r²SCAN gives Sr2NiIrO6 [I4/m] a ΔH_f of -1.93 eV/atom. r²SCAN gives calcium manganese technetium oxide (Ca₅Mn₃Tc₈O₂₄) [No. 146] a ΔH_f of -2.15 eV/atom. HSE predicts that MgBe2BP2O8(PO4) [P1] has a ΔH_f of -2.57 eV/atom. r²SCAN predicts that SrPbFeOsO₆ [No. 1] has a ΔH_f of -1.77 eV/atom. r²SCAN gives NaTl₃ intermetallic [No. 139] a ΔH_f of -0.09 eV/atom. PBE+U predicts that NaMnAsPO₇ [No. 1] has a ΔH_f of -2.08 eV/atom. r²SCAN predicts that cesium chromium sulfide (Cs₂CrS₂) [No. 2] has a ΔH_f of -1.11 eV/atom. r²SCAN predicts that copper iron selenide (CuFeSe₂) [No. 111] has a ΔH_f of -0.36 eV/atom. r2SCAN+rVV10 predicts that silver cobalt bromide (Ag₂CoBr₄) [No. 121] has a ΔH_f of -0.46 eV/atom. r²SCAN gives TlC4N3 [P-1] a ΔH_f of 0.38 eV/atom. HSE gives lithium iridium sulfide (LiIrS₂) [No. 164] a ΔH_f of -0.93 eV/atom. GGA-PBE gives LiNbO2 [P63/mmc] a ΔH_f of -2.39 eV/atom. r²SCAN predicts that Ag3Sb [P4/mmm] has a ΔH_f of 0.08 eV/atom. In the lab, Ag3Sb (Pmm2) shows a formation enthalpy of 0.841 kJ/mol (298.15 K, solid-state galvanic cell). r2SCAN+U gives Na2CrReO6 [P21/c] a ΔH_f of -2.10 eV/atom. rev-vdW-DF2 predicts that As₂Se₂S [No. 12] has a ΔH_f of -0.12 eV/atom. r2SCAN+U gives cobalt platinum oxide (CoPt₃O₆) [No. 65] a ΔH_f of -0.87 eV/atom. r²SCAN gives lanthanum platinum germanide (LaPtGe) [No. 62] a ΔH_f of -1.14 eV/atom. r2SCAN+D4 gives ZrH₄Si₂O₄ [No. 115] a ΔH_f of -1.72 eV/atom. r2SCAN+U predicts that potassium manganese fluoride (K₂Mn₃F₁₂) [No. 166] has a ΔH_f of -2.83 eV/atom. r²SCAN predicts that copper iridium fluoride (CuIrF₇) [No. 12] has a ΔH_f of -1.70 eV/atom. r²SCAN predicts that CsPbSn [I-4] has a ΔH_f of -0.29 eV/atom. r²SCAN gives NaLu2AuTe4 [R3m] a ΔH_f of -1.18 eV/atom. r²SCAN gives LiAgCr2S4 [Cm] a ΔH_f of -0.96 eV/atom. r²SCAN predicts that Mn4PbSb3 [P-6m2] has a ΔH_f of -0.14 eV/atom.